Formula & Symmetry & System & Functional & Remark & Result & measured \\
\hline
GeC3O8 & C2 & - & DFT-PBEsol & - & mean electron mass 0.87 electron masses & - \\
cubic Na$_{3}$Cd & Fm-3m & - & PET-OMat-S (machine-learned potential) & - & energy of formation -0.06 eV per atom & - \\
rhombohedral CdPtF$_{6}$ & R-3m & - & DFT-PBEsol & - & energy of formation -1.59 eV per atom & - \\
tetragonal In$_{2}$AsBi & P-4m2 & - & PET-MAD-S 1.6 (machine-learned potential) & - & bulk modulus 54 GPa & - \\
trigonal Sc$_{2}$Ge$_{2}$Te$_{5}$ & P-3m1 & +2.4% uniaxial strain along [11-20] & HSEsol & - & computed band gap 0.97 eV & - \\
monoclinic VOsGe & Cm & - & DFT-PBE & - & net moment 0.14 μB per atom & - \\
tetragonal BaPbZrRuO$_{6}$ & P4mm & - & DFT-PBE & - & density 7.463 g/cm³; mean distance to the nearest neighbour 2.174 Å; lattice constant a 4.118 Å; lattice constant c 8.302 Å; mean distance from the Ru site to its first shell of neighbours 1.955 Å & - \\
rhombohedral SbAlNP & R3m & on the lattice of GaAlNP & DFT-PBEsol & - & density of states within about 0.2 eV of the Fermi level 0.292 states/eV per atom; mean Fermi velocity 6.066 10⁵ m/s & - \\
rhombohedral Ti$_{3}$NbCo$_{8}$ & R3m & - & DFT-PBE & - & density of states within about 0.4 eV of the Fermi level 1.397 states/eV per atom & - \\
tetragonal Ba$_{2}$ZrTiO$_{6}$ & P4/mmm & +3% biaxial strain in the (110) plane, other dimensions held & DFT-PBE & - & mean electron mass 0.71 electron masses & - \\
tetragonal Mn$_{2}$SbCl & P4mm & - & TPSS & doubtful & density of states within about 0.4 eV of the Fermi level 0.403 states/eV per atom & - \\
BiGeSbTe₄ & - & 2D form & DFT-PBE & - & ionization potential 5.03 eV & - \\
rhombohedral Mg$_{2}$GeSiO$_{6}$ & R3 & - & DFT-PBEsol & - & volume 9.3 Å³ per atom & - \\
InGaAl₂O₆ & #8 & - & revPBE & - & mean electron mass 0.31 electron masses & - \\
HgZnTe2 & P3m1 & on the lattice of CdZnTe2 & DFT-PBE & - & mean distance to the nearest neighbour 2.729 Å; mean distance from the Hg site to its 4 nearest neighbours 2.837 Å & - \\
monoclinic Li$_{6}$LaYSb$_{4}$ & P2/m & - & DFT-PBE & - & mean distance from the Sb site to its 10 nearest neighbours 3.046 Å & - \\
hexagonal Zr$_{2}$InC & P6$_{3}$/mmc & on the lattice of Ti2InC & WC & - & density of states within about 0.2 eV of the Fermi level 0.347 states/eV per atom & - \\
orthorhombic YCo$_{3}$As$_{3}$ & Ama2 & - & DFT-PBE & - & net moment 0.00 μB per atom & - \\
cubic Ca$_{3}$AsSb & Pm-3m & +2.4% uniaxial strain along [110] & rSCAN & - & energy relative to the unstrained cell 2.880 meV/atom; uniaxial stress, positive in tension 1.236 GPa & - \\
T2-phase sodium niobate & - & - & WC & - & mean electron mass 0.40 electron masses & - \\
TaNbTe4 & P-6m2 & -2% biaxial strain in the (0001) plane & rev-vdW-DF2 & - & density of states within about 0.2 eV of the Fermi level 1.026 states/eV per atom; mean in-plane stress, positive in tension -2.744 GPa & - \\
orthorhombic Sn$_{2}$GeSiO$_{8}$ & Cmmm & +1.5% uniaxial strain along [010] & DFT-PBEsol & doubtful: the differences between the cells may be largely numerical noise or rounding & hole mass (harmonic mean over directions) 1.399 m_e & - \\
beta-cobalt & - & - & DFT-PBE & - & density of states within about 0.2 eV of the Fermi level 1.145 states/eV per atom; mean Fermi velocity 3.829 10⁵ m/s; spin polarisation near the Fermi level -73.84 %; largest spin moment on one atom 1.701 μB & Co (cubic close-packed (fcc), nanocrystalline, Fm-3m): ordered moment 1.8 μB (film, 21.6 nm, for Co, 300 K, SQUID magnetometry) \\
orthorhombic Cu$_{6}$InBi & Pmm2 & +2.4% biaxial strain in the (001) plane & PET-OMat-S (machine-learned potential) & - & volume 15.5 Å³ per atom & - \\